We ran LDA on B2 nickel monoaluminide and found that its volume is 11 Å³/atom. In experiments on it, the volume is 11.96 Å³/atom (diffraction). We ran PBEsol on zinc-blende aluminum nitride and found that its volume is 10 Å³/atom. As measured, AlN (P63mc) has a volume of 10.43 Å³/atom (diffraction). When ilmenite cadmium titanium oxide is calculated with PET-OMAD-S (machine-learned potential), the volume is 12 Å³/atom. When it is measured, the volume is 11.85 Å³/atom (diffraction). We ran PBEsol on L11 CuPt (biaxially strained by +1% in the (0001) plane) and found that its volume is 14 Å³/atom. We ran LDA on ceria (cerium(IV) oxide) and found that its volume is 13 Å³/atom. In experiments on it, the volume is 13.20 Å³/atom (diffraction). We ran PET-OMAD-S (machine-learned potential) on Y3Tl2Zn in P-3m1 and found that its volume is 25 Å³/atom. We ran rev-vdW-DF2 on hexagonal graphite (carbon) (biaxially strained by -1.2% in the (0001) plane) and found that its volume is 8 Å³/atom. As measured, unstrained C (P63/mmc) has a volume of 8.82 Å³/atom (diffraction). When HT-lithium cobaltate is calculated with r2SCAN, the volume is 8 Å³/atom. In the lab, it shows a volume of 8.04 Å³/atom (298 K, diffraction). We ran PBEsol on orthorhombic CuIr in Pmmn and found that its volume is 13 Å³/atom. We ran PET-OMat-S (machine-learned potential) on trigonal ordered Ga0.5Al0.5N in P3m1 (biaxially strained by +1.2% in the (0001) plane) and found that its volume is 11 Å³/atom. We ran PET-OMAD-S (machine-learned potential) on rock-salt sodium iodide and found that its volume is 33 Å³/atom. Experiment gives it a volume of 33.90 Å³/atom (diffraction). When antifluorite lithium telluride (under 3 GPa) is calculated with WC, the volume is 21 Å³/atom. When Li2Te (Fm-3m) at ambient pressure is measured, the volume is 22.93 Å³/atom (diffraction). We ran PBE on rock-salt rubidium iodide and found that its volume is 52 Å³/atom. Experiment gives it a volume of 49.47 Å³/atom (diffraction). When hexagonal TiWC2 in P-6m2 is calculated with PBEsol, the volume is 10 Å³/atom. We ran PBEsol on rock-salt barium telluride (biaxially strained by -2% in the (110) plane) and found that its volume is 41 Å³/atom. When unstrained BaTe (Fm-3m) is measured, the volume is 42.62 Å³/atom (diffraction). When c-boron nitride (biaxially strained by -1% in the (111) plane) is calculated with PW91, the volume is 6 Å³/atom. As measured, unstrained BN (F-43m) has a volume of 5.91 Å³/atom (diffraction). When hexagonal Ag5Sr in P6/mmm is calculated with PBE, the volume is 22 Å³/atom. Experimentally, Ag5Sr (P6/mmm) has a volume of 21.47 Å³/atom (diffraction). We ran PET-OMat-S (machine-learned potential) on half-Heusler NiYSb (under 3 GPa) and found that its volume is 21 Å³/atom. Experiment gives NiYSb (F-43m) at ambient pressure a volume of 20.96 Å³/atom (diffraction). When rock-salt lithium bromide in Fm-3m is calculated with PBE+D3(BJ), the volume is 20 Å³/atom. Experimentally, it has a volume of 20.81 Å³/atom (diffraction). When tetragonal AlIn2N3 in I-4m2 is calculated with PET-MAD-S 1.6 (machine-learned potential), the volume is 14 Å³/atom. When WC-type molybdenum mononitride is calculated with PBEsol, the volume is 10 Å³/atom. In the lab, MoN (P63mc) shows a volume of 10.01 Å³/atom (diffraction). We ran LDA on wurtzite zinc telluride in P6_3mc and found that its volume is 28 Å³/atom. Experiment gives it a volume of 27.59 Å³/atom (diffraction). When hcp yttrium (under 1.5 GPa) is calculated with MEAM (force field), the volume is 32 Å³/atom. Experiment gives Y (P63/mmc) at ambient pressure a volume of 33.18 Å³/atom (diffraction). We ran PBEsol on α-titanium and found that its volume is 17 Å³/atom. Measurements on it find a volume of 17.66 Å³/atom (diffraction).